Simulation summary

Ga₂SSeTe (Cc)
functional: r2SCAN-L
calculated smallest direct gap: 1.849 eV

Cs2CaCdI6, (10-10) film, about 7 Å thick, with Cl for the outermost I
functional: HISS
calculated smallest direct gap: 4.391 eV

Fr$_5$HF$_4$ (I4/m), (110) surface plane, 13.7 Å thick
functional: r2SCAN+D4+SOC
calculated smallest direct gap: 3.325 eV

Ga$_2$Te$_5$ (Cmc2$_1$), sheet, thickness 1 layer
functional: DFT-LDA
calculated smallest direct gap: 0.908 eV
experiment: Ga2Te5 (I4/m): smallest direct gap 1.36 eV (film, optical absorption corrected for scattering)

LiO (P$\bar{6}$m2), (11$\bar{2}$0) surface plane, 6.2 Å thick
functional: HSE12
calculated smallest direct gap: 4.335 eV
experiment: bulk LiO (P63/mmc): optical gap 3.0 eV (powder, 295 K, UV/Vis diffuse reflectance)

Na2PtTe2 (Cmc21)
functional: HSE
calculated smallest direct gap: 2.057 eV

InAgMg$_2$Se$_4$ (Cm), (010) surface plane, 10.6 Å thick
functional: GGA-PBEsol
calculated smallest direct gap: 1.033 eV

LuFrSe$_2$ (R$\bar{3}$m)
functional: HSE
calculated smallest direct gap: 2.819 eV